First-principles data

## NiAs-type VP [P63/mmc], (10-10) surface, ending in P over 2 V
r2SCAN meta-GGA results
sphere-integrated magnetisation of the outermost vanadium atoms: 1.36 μB

## Gd2Si0.625Ge0.375O5 [P21/c], chemically disordered alloy
r2SCAN meta-GGA results
mean nearest-neighbour Si–O distance: 1.63 angstrom
mean nearest-neighbour Ge–O distance: 1.75 angstrom

## Gd3CuO6 [P-1], neutral missing Gd atom (v_{Gd}), Gd-rich chemical potentials, position 2i, (x, y, z) = (0.39, 0.47, 0.73)
r2SCAN meta-GGA results
energy of formation: 12.0 eV

## KBi2CuS4(130) surface [Cmc21], terminated by Cu over K, from the bulk band edges
r2SCAN meta-GGA results
ionization energy: 4.3 eV

## La2Co3 [P-3m1]
r2SCAN+rVV10 results
V/N: 23 Å³ per atom
experiment: La2Co3 (Cmce): volume = 19.59 Å³/atom (diffraction)

## CuZn2GaTe4(001) surface [I-42m], terminated by half a layer of Zn over 2 Te, from the bulk band edges
r2SCAN+rVV10 results
ionization energy: 4.8 eV

## YMoC2 [Pnma]
r2SCAN meta-GGA results
V/N: 13 Å³ per atom

## ordered CuGaTe0.5S1.5(001) surface [C2], terminated by Cu over Te, from the bulk band edges
HSE06 hybrid DFT results
ionization energy: 5.5 eV

## ScGeSbO6 [P42nm], missing Sc atom (v_{Sc}), growth conditions giving the lowest defect formation energy
r2SCAN with HSE06 band edges results
ΔEf(q = +1) with the Fermi energy at the VBM: 5.20 eV
ΔEf(q = 0) with the Fermi energy at the VBM: 6.32 eV
ΔEf(q = -2) with the Fermi energy at the VBM: 8.67 eV
ΔEf(q = -3) with the Fermi energy at the VBM: 10.39 eV

## Sr3MgTa2O9 [P-3m1], (01-12) surface, ending in half a plane of O over SrTaO, from the bulk band edges
r2SCAN meta-GGA results
electron affinity (EA): 2.0 eV

## Ti8S3 [C2/m], (20-1) surface, ending in TiS over Ti
r2SCAN meta-GGA results
E_vac − EF: 3.7 eV

## cubic Cu3 Sb4 Tb3 [I-43d], antisite Tb on the Cu sublattice
r2SCAN with HSE06 band edges results
remark: further charges may be stable; 4f levels left out
(2+/+) charge transition level above the VBM: 0.50 eV
(2+/+) charge transition level below the CBM: 0.08 eV